Calculated properties

Crystal	Symmetry	Functional	Volume [Å³ per atom]	experiment
Ga$_2$Zr	Cmmm, no. 65	PBE	18.1	volume = 17.69 Å³/atom (diffraction)